DFT results

crystal; symmetry; case; observed; method; remark; index of refraction; optical anisotropy Δn
orthorhombic GaLaO3; -; -; -; RPBE; of the electrons alone, at long wavelengths; 2.25; 0.0280
CaCuP2O7; P21/c; -; -; revPBE; of the electrons alone, at long wavelengths; 1.87; 0.204
SrGa2S4; Fddd; -; -; revPBE+D3; of the electrons alone, at long wavelengths; 2.32; 0.251
corundum-type Nb2Mg4O9; -; -; -; DFT (LDA); of the electrons alone, at long wavelengths; 2.02; 0.0227
wolframite-type MoMgO4; P2/c; -; MoMgO4 (C2/m): refractive index = 1.82 (powder, at 589 nm, least principal value, grain immersion in white light); B3LYP; of the electrons alone, at long wavelengths; 2.05; 0.232
c-BN; -; -; "refractive index = 2.117 (zincblende, visible range); BN (hexagonal layered (hBN), P63/mmc): size of the birefringence = 0.9 (single crystal, at 250 nm, optically negative, imaging spectroscopic ellipsometry)"; B3LYP; of the electrons alone, at long wavelengths; 2.08; 0.000
KF; Fm-3m; on the r2SCAN structure; refractive index = 1.355 (cubic, single crystal, at 2000 nm, 298 K); DFT (PBEsol); on the structure from r²SCAN, of the electrons alone, at long wavelengths; 1.42; 0.000
chalcopyrite ZnSiP2; I-42d; -; refractive index = 3.31 (at 600 nm, in the basal plane, 300 K), size of the birefringence = 0.007 (at 2066 nm, 300 K); HSEsol; of the electrons alone, at long wavelengths; 3.00; 0.00781
bixbyite In2O3; Ia-3; -; refractive index = 2.0778 (at 643.8 nm, minimum-deviation prism); DFT (r2SCAN); of the electrons alone, at long wavelengths; 2.08; 0.000
rutile TiO2; P42/mnm; on the r2SCAN structure; refractive index = 2.903 (rutile, at 589 nm, higher of two principal indices), size of the birefringence = 0.287 (rutile, visible); r²SCAN with independent particles and r²SCAN's gap, at long wavelengths; -; 2.65; 0.211
CdCl2-type NiI2; R-3m; -; -; PBEsol+U; of the electrons alone, at long wavelengths, on the crystal relaxed again in that; 2.40; 0.341
Nb2MgBa3O9; P-3m1; -; -; HSE06+D3; of the electrons alone, at long wavelengths; 2.07; 0.0275
WCaO4; I41/a; on the r2SCAN structure; refractive index = 1.9368 (scheelite, single crystal), size of the birefringence = 0.016 (scheelite, single crystal, at 589 nm); r²SCAN with independent particles and G0W0's gap, at 589 nm; -; 1.95; 0.0417
CdCl2-type NiCl2; R-3m; on the r2SCAN+U+rVV10 structure; -; DFT (PBEsol); on the structure from r²SCAN+U+rVV10, of the electrons alone, at long wavelengths; 2.38; 0.463
rutile MgF2; P42/mnm; on the r2SCAN structure; refractive index = 1.38 (tetragonal, anisotropic), size of the birefringence = 0.012 (single crystal, green light, optically positive); r²SCAN with independent particles and HSE06's gap, at 589 nm; -; 1.38; 0.0129
rock-salt RbI; Fm-3m; on the r2SCAN+rVV10 structure; refractive index = 1.6474 (at 589.3 nm); DFT (r2SCAN); of the electrons alone, at long wavelengths; 1.64; 0.000